Computed values

Compound; Symmetry; System; Method; Remark; Highest zone-center phonon frequency [cm⁻¹]; measured
trigonal aluminum indium tungsten oxide (AlInWO6); P312; (10-10)-plane biaxial strain: +1%; PBEsol; without LO-TO splitting; 818; -
Mg2YAg; F-43m; -; HSE06; without LO-TO splitting; 244; -
rhombohedral potassium rhodium fluoride (KRhF6); R-3; external pressure of 20 GPa; HSE06; without LO-TO splitting; 716; -
tetragonal lithium aluminum sulfide (LiAlS2); I-42d; -; LDA; without LO-TO splitting; 449; -
trigonal lithium barium calcium antimonide (Li2BaCaSb2); P-3m1; -; PBE0; without LO-TO splitting; 363; -
α-PbO2; Pbcn; +3.6% shear strain between [001] and [100]; PBEsol; without LO-TO splitting; 599; unstrained PbO2 (P42/mnm): highest zone-centre phonon 653 cm⁻¹ (Raman)
tetragonal vanadium nickel silicide (VNi2Si2); P4/mbm; -; PBEsol; without LO-TO splitting; 422; -
Ba2VO4; I4/mmm; +1% biaxial strain in the (100) plane; HSE06; without LO-TO splitting; 580; -
orthorhombic Ti3Mn intermetallic; Immm; -; r²SCAN; without LO-TO splitting; 281; -
BaAuZn2Sn; I4mm; -; PET-MAD-S 1.6 (machine-learned potential); without LO-TO splitting; 158; -
rhombohedral GaAl3BP5; R3m; at the lattice parameters of GaAl3BAs5; PBEsol; without LO-TO splitting; 659; -
MgY3N; Pm-3m; -; LDA; without LO-TO splitting; 370; -
orthorhombic Pd9AlIn2 intermetallic; Immm; ε_biax = +2.4% in the (001) plane, all other strains zero; PET-MAD-S 1.6 (machine-learned potential); without LO-TO splitting; 211; -
triclinic BiSb3Nb4O16; P1; -; PBEsol; "doubtful: the cell isn't fully relaxed; without LO-TO splitting"; 871; -
Sr2Ge3Al; P-6m2; -; MACE-MPA-0 (machine-learned potential); without LO-TO splitting; 270; -
Ag2CdSiSSe3; Cm; +2% biaxial strain in the (001) plane, other dimensions held; PBEsol; without LO-TO splitting; 440; -